Calculations on Al2Cd4Y3 in C2/m with PET-OMat-S (machine-learned potential) yield a cell volume per atom of 23.7 Å3/atom.

Calculations on Rh3Mn2Ge in P-3m1 (at 9 GPa) with rVV10 yield a cell volume per atom of 13.7 Å3/atom.

Calculations on Ga2ZnIr2Co2Ru in P4mm with HISS yield a cell volume per atom of 13.3 Å3/atom.

Calculations on Al3B4N6As in R3m with DFT-PBEsol yield a cell volume per atom of 8.9 Å3/atom.

Calculations on IrSb in F-43m with TM yield a cell volume per atom of 24.9 Å3/atom.

With DFT-HSE06, we obtain for Mn5CoNi in R3m a cell volume per atom of 10.2 Å3/atom.

Calculations on ordered Cd0.25Hg0.75S0.5Te0.5 in R3m (uniaxial strain ε = -2% along [1-100]) with MS-PBEl yield a cell volume per atom of 30.7 Å3/atom.

With rev-vdW-DF2, we obtain for Co2Te in Cmcm a cell volume per atom of 17.3 Å3/atom.

Experiment gives unstrained C10H14MgN4O8 (P-1) a volume of 9.69 Å³/atom (293 K, diffraction). With rVV10, we obtain for C10H14MgN4O8 in P-1 (-0.75% biaxial strain in the (001) plane) a cell volume per atom of 9.2 Å3/atom.

With DFT-PBEsol, we obtain for ordered Mg0.2Zn0.8O in Immm a cell volume per atom of 9.7 Å3/atom.

With rev-vdW-DF2, we obtain for YHI2 in P6_3/mmc a cell volume per atom of 26.2 Å3/atom.

In experiments on C7H4Cl2O (P21), the volume is 12.56 Å³/atom (120 K, diffraction). With vdW-DF3-opt1, we obtain for C7H4Cl2O in P2_1 a cell volume per atom of 11.8 Å3/atom.

When C8H6N2O2S4 (P-1) at ambient pressure is measured, the volume is 12.81 Å³/atom (298 K, diffraction). Calculations on C8H6N2O2S4 in P-1 (at 0.5 GPa) with SevenNet-l3i5+D3(BJ) (machine-learned potential) yield a cell volume per atom of 11.9 Å3/atom.

Calculations on Ir2SrSi2 in I4/mmm (uniaxial strain ε = -3% along [100]) with PET-OMAD-S (machine-learned potential) yield a cell volume per atom of 17.3 Å3/atom.

Measurements on AsSe (P21/c) at ambient pressure find a volume of 26.68 Å³/atom (diffraction). With rev-vdW-DF2, we obtain for AsSe in P2_1/c (at 6 GPa) a cell volume per atom of 21.6 Å3/atom.

Calculations on MgK2I4 in Cmmm with PET-OMAD-S+D3(BJ) (machine-learned potential) yield a cell volume per atom of 41.5 Å3/atom.